[r2SCAN meta-GGA] ordered GaP0.25As0.25Sb0.5 in No. 38, at p = 0.5 GPa: calculated energy gap = 0.36 eV
[SevenNet-0 (machine-learned potential)] Ga2AlNAs2 in No. 156: elastic stiffness coefficient c44 = 25.79 GPa, ν_VRH = 0.371, theoretical Vickers hardness (H_v, empirical model) = 2.862 GPa, v_L (polycrystal) = 4.462 km s⁻¹, transverse sound velocity v_t of the polycrystalline aggregate = 2.018 km s⁻¹, Debye temperature from elastic constants = 251.1 K
[PET-OMat-S (machine-learned potential)] Hf3Zr3FeSb2 in No. 189: ΔH_f = -0.51 eV/atom
[HSE06+D3] C12H10As2Te2 in No. 1: calculated energy gap = 1.67 eV
[r2SCAN meta-GGA] ordered Mg0.5Cd0.25Zn0.25S in No. 8, at p = 1.5 GPa: lattice parameter a = 6.873 Å, b = 11.88 Å, length of lattice vector c = 13.10 Å, D_calc = 3.354 g cm⁻³, avg. NN distance r_NN = 2.384 Å, shortest Mg nearest-neighbour distance = 2.408 Å
[WC] ScNbRuIn in P4mm: near-Fermi-level density of states (DOS, window half-width ≈ 0.2 eV) = 0.815 states/eV per atom, average Fermi velocity = 2.369 10⁵ m/s
[DFT-LDA] SrAg3 in No. 62: ΔH_f = -0.19 eV/atom
[r2SCAN+D4] C6H5BrN2 in No. 2: ΔH_f = -0.06 eV/atom
[r2SCAN+D3(BJ)] Na2H16SO12 in No. 2 (remark: doubtful: the cell isn't fully relaxed): cell volume per atom = 8.3 Å^3/atom [observed: volume = 8.45 Å³/atom (293 K, diffraction)]
[SCAN] Hf3Ga5 in No. 47 (remark: doubtful: it includes the strain energy of another functional's geometry): ΔH_f = -0.51 eV/atom
[HSEsol] FeCo4Pt6Zn in No. 25: near-Fermi-level density of states (DOS, window half-width ≈ 0.4 eV) = 0.327 states/eV per atom, spin polarization near the Fermi level = -31.52 %, largest on-site spin moment = 3.593 Bohr magnetons
[DFT (PBEsol)] HfPd6Ge6 in P6/mmm: near-Fermi-level density of states (DOS, window half-width ≈ 0.4 eV) = 0.494 states/eV per atom
[PBEsol+D3(BJ)] CF4 phase II, at p = 2 GPa: cell volume per atom = 10.6 Å^3/atom [observed: CF4 (C2/c) at ambient pressure: volume = 13.32 Å³/atom (diffraction)]
[PET-MAD-S 1.6 (machine-learned potential)] MgHfNbAg in No. 99: ΔH_f = 0.04 eV/atom
[DFT (PBEsol)] LiNa2AgO2 in No. 139: ΔH_f = -1.12 eV/atom
[DFT (PBEsol)] RbLi2AsCl6 in No. 148 (remark: without LO-TO splitting): highest optical phonon frequency at Γ = 338 cm^-1